Formula & Symmetry & System & Functional & Remark & Result & lab value \\
\hline
S$_5$Se$_2$TeZr$_4$ & P3m1, no. 156 & under 8 GPa & SCAN & - & computed band gap 0.00 eV & - \\
Zr-V-W compound Zr$_2$VW$_3$ & P4/mmm, no. 123 & - & mBEEF & doubtful: it includes the strain energy of another functional's geometry & ΔE$_f$ 0.20 eV per atom & - \\
Cu$_2$HgSSe$_3$Sn & Cm, no. 8 & -1.5% [001] uniaxial strain, lateral dimensions fixed & vdW-DF-cx & - & strain energy 1.413 meV/atom; uniaxial stress σ (positive in tension) -1.254 GPa & - \\
AsBa$_4$BrTe$_2$ & I4/mmm, no. 139 & - & GGA-PBEsol & - & G$_H$ 16.77 GPa; Young's modulus (Voigt–Reuss–Hill average) 42.46 GPa; stiffness matrix element C11 77.83 GPa; stiffness matrix element C12 9.28 GPa; stiffness matrix element C13 10.69 GPa & - \\
zirconium tin selenide ZrSnSe$_4$ & Imm2, no. 44 & - & r²SCAN+rVV10 & - & computed band gap 0.49 eV & - \\
molybdenum tungsten germanide MoW$_2$Ge & Ama2, no. 40 & - & LAK & doubtful: it includes the strain energy of another functional's geometry & ΔE$_f$ 0.09 eV per atom & - \\
AuCa$_2$IO$_2$ & R-3m, no. 166 & +1.5% biaxial strain parallel to (10-10) & r2SCAN meta-GGA & - & lattice parameter a 3.865 Å; unit-cell parameter c 30.19 Å; ρ$_{calc}$ 5.490 g cm⁻³; nearest-neighbor distance averaged over all atoms 2.332 Å; shortest center-to-vertex distance in the O coordination polyhedron 2.022 Å; maximum first-shell bond length around oxygen 2.022 Å & - \\
Ca$_3$Fe$_2$I$_2$O$_5$ & I4/mmm, no. 139 & - & mBEEF & - & net magnetization 0.79 μB per atom & - \\
calcium lead selenide CaPb$_4$Se$_5$ & I4/m, no. 87 & cell parameters taken from CaPb$_4$S$_5$ & r2SCAN meta-GGA & - & median of the optical transition energies 3.268 eV & - \\
C6H10S2 & P21/c & - & HSE06+D3 & - & computed band gap 4.74 eV & - \\
yttrium lutetium silicide YLuSi$_2$ & Amm2, no. 38 & - & r²SCAN+D3(BJ) & - & electronic DOS in a window of about ±0.2 eV centered on the Fermi energy 0.447 states/eV per atom; mean Fermi speed 5.088 10⁵ m/s & - \\
HLi$_2$PS$_4$ & P1, no. 1 & -1% strain applied along the [100] axis & r²SCANh & - & computed band gap 3.57 eV & - \\
ScHfAs & P4/nmm & - & HSE06 hybrid DFT & - & electronic DOS in a window of about ±0.2 eV centered on the Fermi energy 0.556 states/eV per atom & - \\
Pt$_2$Se$_5$TeV & Cm, no. 8 & - & GGA-PBEsol & - & electronic DOS in a window of about ±0.2 eV centered on the Fermi energy 0.325 states/eV per atom; spin polarisation in the vicinity of the Fermi level -1.07 %; G$_H$ 26.24 GPa; Young's modulus (Voigt–Reuss–Hill average) 66.51 GPa; max. atomic spin moment m$_s$ 0.827 Bohr magnetons; ν$_H$ 0.267 & - \\
GeF4 & C2/c & - & M11 & - & computed band gap 14.13 eV & - \\
Bi$_2$ClS$_4$Y & C2/m, no. 12 & - & M06-HF & - & computed smallest direct gap 7.326 eV & - \\
cobalt zirconium nitride CoZr$_4$N$_5$ & I4/m, no. 87 & AFM stacking of FM (101) layers & r²SCAN+rVV10 & - & net magnetization 0.00 μB per atom & - \\
Pt5PbGe & P4/mmm & - & HSE06 hybrid DFT & - & ΔE$_f$ -0.41 eV per atom & - \\
Nb3Pd2 & I4/mmm & - & DFT-LDA & - & electronic DOS in a window of about ±0.2 eV centered on the Fermi energy 0.767 states/eV per atom & - \\
iron cobalt platinum nitride FeCo$_2$PtN & P4/mmm, no. 123 & +1% biaxial strain parallel to (001) & r²SCAN-L & - & computed band gap 0.00 eV & - \\
Ba3SrO4 & Amm2 & - & GGA-PBEsol & - & average volume per atom 25.3 Å³ per atom & - \\
milotaite (PdSbSe) & - & - & r2SCAN meta-GGA & - & lattice parameter a 6.389 Å; ρ$_{calc}$ 7.824 g cm⁻³; nearest-neighbor distance averaged over all atoms 2.652 Å & a = 6.323 Å, density = 8.09 g/cm³ (milotaite, calculated from X-ray cell) \\
RuGe & P6/mmm & - & HSE06 hybrid DFT & - & computed band gap 0.00 eV & RuGe (B20 cubic, P213): band gap = 0.15 eV (ceramic, electrical resistivity) \\
Co-Ag-Al compound CoAg$_4$Al$_3$ & R3m, no. 160 & FM spin arrangement & GGA-PBEsol & - & ΔE$_f$ -0.11 eV per atom & - \\